1. Na14Zn2S9 (space group P-3): HSE06 computed band gap E_g 3.41 eV
2. silver indium chromium telluride (AgInCr4Te8) (space group F-43m, #216): HSE06 computed band gap E_g 0.00 eV
3. Sm-Au-Sn compound SmAuSn (space group P63mc, #186): HSE06 (remark: 4f levels left out) computed band gap E_g 0.00 eV
4. arsenopyrite-type FeAsTe: HSE06 computed band gap E_g 1.54 eV
5. KOsOF4 (space group C2/m, #12): HSE06 computed band gap E_g 2.52 eV
6. barium cobalt protactinium oxide (Ba2Co2PaO6) (space group R-3m, #166): HSE06 computed band gap E_g 3.17 eV
7. Ba4Te2SeS (space group P2/m): HSE06 computed band gap E_g 2.35 eV
8. tin technetium bromide (SnTcBr6) (space group C2/m, #12): r²SCAN+rVV10 computed band gap E_g 0.85 eV
9. C11H11IN4O (space group P-1, #2): r²SCAN+rVV10 computed band gap E_g 1.91 eV
10. Sr7V4Te12O41 (space group P-1, #2): HSE06 computed band gap E_g 3.99 eV
11. radium chloride (RaCl4) (space group C2/m, #12): HSE06 computed band gap E_g 3.82 eV
12. Gd2SiO5 (space group C2/c, #15): HSE06 computed band gap E_g 6.30 eV [measured: Gd2SiO5 (P21/c): band gap 5.95 eV]
13. InTe (space group P-6m2): HSE06 computed band gap E_g 1.02 eV [measured: InTe (tetragonal TlSe-type, I4/mcm): band gap 0.4 eV (77 K, scanning tunnelling spectroscopy)]
14. thallium strontium tantalum oxide (Tl2SrTa2O7) (space group C2/m, #12): HSE06 computed band gap E_g 2.81 eV
15. Ti-Ga-Al compound Ti2Ga2Al (space group P4/m, #83): r2SCAN computed band gap E_g 0.00 eV
16. potassium sodium neptunium chloride (KNaNpCl6) (space group P-31c, #163): HSE06 computed band gap E_g 3.70 eV
17. Mg-Pt-Cu-Zn compound MgPtCuZn (space group F-43m, #216): r2SCAN computed band gap E_g 0.00 eV
18. CeP2S6 (space group P42/m, #84): HSE06 computed band gap E_g 1.73 eV
19. yttrium chromium fluoride (YCrF7) (space group P21/c, #14): HSE06 computed band gap E_g 3.07 eV
20. CH3O4PZn (space group R-3, #148): HSE06 computed band gap E_g 6.80 eV
21. nickel cobalt telluride (Ni2CoTe4) (space group Imma, #74): HSE06 computed band gap E_g 0.00 eV
22. CeNiAs2 (space group I4/mmm): r2SCAN computed band gap E_g 0.00 eV
23. In2Se3 (space group Imm2): GW (G0W0 from r²SCAN) computed band gap E_g 1.41 eV [measured: In2Se3 (α): band gap 1.2 eV]
24. rubidium manganese iron chloride (Rb2MnFeCl6) (space group Immm, #71): HSE06 computed band gap E_g 3.59 eV
25. SrZnOTe (space group P63mc): HSE06 computed band gap E_g 2.89 eV
26. strontium rhodium tin oxide (Sr2RhSnO6) (space group P21/c, #14): r2SCAN computed band gap E_g 0.15 eV
27. rubidium thallium neptunium sulfide (Rb3TlNp3S8) (space group R-3m, #166): HSE06 computed band gap E_g 0.82 eV
28. LiGaSeS (space group Cc, #9): r2SCAN computed band gap E_g 3.09 eV
29. BaAgAu4 (space group F-43m): r2SCAN computed band gap E_g 0.00 eV
30. uranium titanium fluoride (UTiF7) (space group P21, #4): HSE06 computed band gap E_g 2.34 eV
31. Yb2SiS4 (space group P21/m, #11): HSE06 computed band gap E_g 1.99 eV
32. Sc-Hf-Al compound Sc2Hf2Al (space group Cmcm, #63): r2SCAN computed band gap E_g 0.00 eV